{"formula": "FeO(OH)·2H2O", "sg": "P21", "xc": "r2SCAN+rVV10", "volume [Å³ per atom]": 9.3}
{"formula": "CoIrGe2", "sg": "P21/m", "xc": "r²SCAN", "largest atomic moment [μB]": 1.14, "magnetisation [T]": 0.00, "size of the spin polarisation at Fermi level [%]": 0.0, "lead of parallel spins over the best other order [meV per magnetic atom]": -80}
{"formula": "Cs3Au3Sb2", "sg": "R-3m", "xc": "HSEsol", "computed least direct gap [eV]": 1.75, "computed band gap with spin-orbit coupling [eV]": 1.58, "density [g/cm³]": 7.11, "energy above competing phases [meV/atom]": -39}
{"formula": "LiYS2", "sg": "Pmmn", "xc": "r2SCANh", "energy of formation [eV per atom]": -2.14}
{"formula": "AlP (aluminum phosphide)", "sg": "P63", "case": "spin-unpolarized", "xc": "r²SCAN", "volume [Å³ per atom]": 23.7}
{"formula": "Tl3AsSe3", "sg": "R3m", "xc": "GGA-PBE", "net moment [μB per atom]": 0.00}
{"formula": "Pd4Au3Hg", "sg": "Im-3m", "xc": "PBEsol, harmonic", "lowest optical phonon at Γ (negative if imaginary) by PBEsol [cm⁻¹]": 23, "highest phonon at Γ without the LO shift by PBEsol [cm⁻¹]": 188, "lowest phonon among the waves that double the cell (negative if imaginary) by PBEsol [cm⁻¹]": 11, "most imaginary phonon (negative, or 0 if there is none) by PBEsol [cm⁻¹]": 0, "top of the phonon spectrum by PBEsol [cm⁻¹]": 188, "mean phonon frequency by PBEsol [cm⁻¹]": 118}
{"formula": "ZnSc2S4 thiospinel", "xc": "HSE", "computed band gap [eV]": 1.57, "lab value": "band gap = 2.07 eV (powder, diffuse reflectance)"}